Computed values

Calculations on a (100) slab of Mg2Cd2ZnS5 (Imm2, No. 44) (d_slab = 4.0 Å) with HSE06 yield an ionization energy of 6.78 eV.
With SG4, we obtain for a (001) slab of CaMgS2 (Cmcm, No. 63) (d_slab = 8.2 Å) an ionization energy of 5.00 eV.
Calculations on the (010) surface of Mg3SeTe2 (Cc) (13.3 Å film) with r2SCAN yield an ionization energy of 6.04 eV.
With AM05, we obtain for a (010) slab of InAlN2 (Pna2_1, No. 33) (d_slab = 13.3 Å) an ionization energy of 5.36 eV.
Calculations on a (100) slab of Sr4CaS5 (I4/mmm, No. 139) (d_slab = 6.3 Å) with optB88-vdW yield an ionization energy of 3.88 eV.
With SOGGA, we obtain for a (100) slab of Sr2ZnPAs (P2_1/m, No. 11) (d_slab = 21.1 Å) an ionization energy of 2.94 eV.
Calculations on an ultrathin sheet of CrGaSe3 (Cmc2_1, No. 36) (1L) with LDA yield an ionization energy of 5.66 eV.
With HSE06, we obtain for the (010) surface of Ag3MnF7 (Cm) (7.1 Å film) (remark: doubtful: this k-mesh is coarse for a metal) an ionization energy of 7.83 eV.
With HSE06+D3(BJ), we obtain for an ultrathin sheet of InGaSe3 (Cmc2_1, No. 36) (1L) an ionization energy of 6.70 eV.
Calculations on an ultrathin sheet of phosphonium bromide (PH4Br) (P4/nmm, No. 129) (3-layer) with PBEsol+D3(BJ) yield an ionization energy of 6.58 eV.
With HISS, we obtain for a (100) slab of RbAgO2 (C2/c, No. 15) (d_slab = 9.8 Å) an ionization energy of 7.05 eV.
Calculations on a (110) thin film of Ga2PAs (ca. 10 Å thick, outermost arsenic exchanged for nitrogen) with r2SCAN (remark: doubtful: the cells may differ in a second way, such as a distortion that only some of them made, so their differences needn't come from the stated change) yield an ionization energy of 4.80 eV.
Calculations on Pb substituting for Sb (site 2 of 2) in a sheet of InSbSe (on 1 of 12 sublattice sites) with LDA (remark: doubtful) yield an ionization energy of 5.08 eV.
Calculations on an ultrathin sheet of diindium tritelluride (In2Te3) (P1, No. 1) (2-layer) with HSE06+D3(BJ) (remark: doubtful) yield an ionization energy of 5.71 eV.
Calculations on the (100) surface of GaAl2As3 (Pmn21) (4.0 Å film) with LDA yield an ionization energy of 5.60 eV.
Calculations on a (110) slab of Cs2MnBr6 (Fm-3m, No. 225) (d_slab = 11.2 Å) with r2SCAN yield an ionization energy of 6.50 eV.
With r2SCAN, we obtain for a (110) slab of BiAsSe (Pnma, No. 62) (d_slab = 7.0 Å) an ionization energy of 4.82 eV.
With TPSS, we obtain for a (001) slab of Ruddlesden-Popper strontium orthotitanate (d_slab = 6.3 Å) an ionization energy of 3.96 eV.
Calculations on a (100) slab of BeAg2SnS4 (I-42m, No. 121) (d_slab = 10.5 Å) with mBEEF yield an ionization energy of 5.72 eV.
Calculations on the (100) surface of In4SnTe5 (I4/mmm) (4.4 Å film) with optB88-vdW yield an ionization energy of 5.07 eV.
Calculations on the (010) surface of TaSiC2 (Cm) (6.5 Å film) with HSE06 yield an ionization energy of 4.19 eV.
Calculations on a (010) slab of rubidium tin trichloride (RbSnCl3) (Amm2, No. 38) (d_slab = 19.0 Å) with HSE06 (remark: doubtful: the cells may differ in a second way, such as a distortion that only some of them made, so their differences needn't come from the stated change) yield an ionization energy of 5.35 eV.
With HSE06, we obtain for a (100) slab of HgTl4S2 (P-1, No. 2) (d_slab = 3.9 Å) an ionization energy of 4.76 eV.
Calculations on a (100) slab of Ag2HgGeSe4 (I-42m, No. 121) (d_slab = 8.8 Å) with r²SCAN+D3(BJ) yield an ionization energy of 5.81 eV.
Calculations on the (11-20) surface of PdAs2O6 (P-31m) (4.9 Å film) with PBEsol yield an ionization energy of 7.42 eV.
With r2SCAN, we obtain for the (10-11) surface of BaFe2H6 (P6/mmm) (6.2 Å film) an ionization energy of 3.38 eV.
Calculations on an ultrathin sheet of HfSn2S4Se2 (C2/m, No. 12) (3-layer) with r²SCAN+D3(BJ) yield an ionization energy of 6.33 eV.
Calculations on a (100) slab of NaAgF2 (R-3m, No. 166) (d_slab = 13.6 Å) with HSE06 yield an ionization energy of 6.83 eV.
Measurements on the (110) surface of ZnTe (F-43m) find an ionisation energy of 5.76 eV ((110) face). Calculations on a (110) slab of zinc telluride (ZnTe) (F-43m, No. 216) (d_slab = 17.1 Å) with PBEsol yield an ionization energy of 5.11 eV.
With r²SCAN+rVV10, we obtain for I substituting for Br (next to 3 Mn) in a sheet of PbMn2Br6 (on 1 of 18 sublattice sites) an ionization energy of 6.58 eV.
Calculations on a (010) slab of Rb2Cu2ZrS4 (C2/m, No. 12) (d_slab = 3.8 Å) with HSE06 yield an ionization energy of 4.61 eV.
Calculations on a (001) slab of KHfO3 (C2/c, No. 15) (d_slab = 8.3 Å) with HSE12s yield an ionization energy of 6.71 eV.